Relaxed structures from a DFT study of interstitial W in GeAsSe (Pnna)

They can include metastable forms and reference structures, such as a clean host or a free molecule. Learned potentials proposed many of the starting structures, and made any amorphous part.

A periodic cell (As16Ge16Se16W, charge -4), relaxed in DD-RSH-CAM:
49
Lattice="10.1717 0 0 0 10.1885 0 0 0 11.9088" pbc="T T T"
W 1.687 4.328 0.953
As 3.012 6.452 0.961
As 4.468 4.492 1.075
Se 2.2 1.868 1.327
As 9.409 4.024 1.349
Se 0.36 8.748 1.446
Se 5.378 8.721 1.395
Se 7.261 1.431 1.507
As 8.018 6.039 1.467
Ge 6.111 5.213 2.836
Ge 1.165 0.266 2.94
Ge 3.838 7.696 2.912
Ge 3.957 2.576 3.035
Ge 9.192 7.569 3.003
Ge 6.312 10.096 3.041
Ge 8.561 2.56 3.157
Ge 1.391 4.794 3.309
As 2.807 9.322 4.423
Se 6.839 3.599 4.454
Se 5.304 6.698 4.515
As 8.021 9.123 4.523
Se 0.355 6.431 4.636
As 4.638 0.718 4.681
As 9.603 0.82 4.651
Se 2.417 3.37 4.844
Se 7.588 6.4 6.969
Se 9.704 3.459 7.267
Se 4.753 3.464 7.406
As 0.62 9.291 7.39
As 5.529 9.371 7.421
As 2.244 0.929 7.458
As 7.277 0.931 7.457
Se 2.966 6.671 7.457
Ge 9.127 5.453 8.64
Ge 0.995 2.495 8.834
Ge 6.534 7.552 8.752
Ge 3.926 5.092 8.895
Ge 9.019 10.104 8.889
Ge 6.297 2.599 9.002
Ge 3.89 0.045 9.073
Ge 1.367 7.525 9.147
As 2.217 4.025 10.284
As 7.443 4.352 10.285
Se 8.245 8.361 10.273
Se 9.834 1.458 10.505
As 5.605 5.964 10.459
Se 4.886 1.563 10.612
Se 3.003 8.68 10.588
As 0.575 5.624 11.008

A periodic cell (As16Ge16Se16W, net moment 2 μB), relaxed in HSE06:
49
Lattice="10.1717 0 0 0 10.1885 0 0 0 11.9088" pbc="T T T"
Se 0.307 8.466 0.875
As 2.818 5.947 1.18
Se 7.241 1.666 1.284
Se 2.436 1.127 1.368
As 4.663 4.324 1.424
As 9.673 4.295 1.417
W 2.788 8.557 1.427
As 7.934 6.016 1.467
Se 5.421 8.626 1.495
Ge 9.182 7.708 2.728
Ge 6.38 0.151 2.847
Ge 3.674 2.577 2.857
Ge 8.739 2.576 2.877
Ge 1.257 5.181 2.879
Ge 6.304 5.117 3.078
Ge 1.652 9.948 3.241
Ge 3.95 7.99 3.534
As 9.837 0.858 4.325
Se 2.076 3.511 4.344
As 8.095 9.295 4.255
Se 0.42 6.79 4.407
As 4.997 1.321 4.494
Se 7.393 3.613 4.561
Se 5.36 6.54 4.732
As 3.34 9.786 5.083
Se 9.801 3.448 7.24
Se 8.006 6.687 7.23
Se 4.611 3.467 7.266
Se 2.825 6.695 7.359
As 7.209 0.843 7.505
As 5.451 9.29 7.511
As 2.088 0.888 7.647
As 0.392 9.299 7.62
Ge 8.894 5.066 8.688
Ge 3.745 5.051 8.788
Ge 6.092 2.538 8.88
Ge 6.572 7.601 8.889
Ge 0.956 2.554 9.01
Ge 1.436 7.606 9.047
Ge 3.828 0.007 9.147
Ge 8.841 10.183 9.153
As 7.209 4.201 10.275
As 5.481 5.923 10.298
As 2.076 4.203 10.414
As 0.314 5.901 10.389
Se 4.736 1.605 10.598
Se 9.659 1.639 10.626
Se 3.104 8.437 10.623
Se 7.942 8.541 10.573
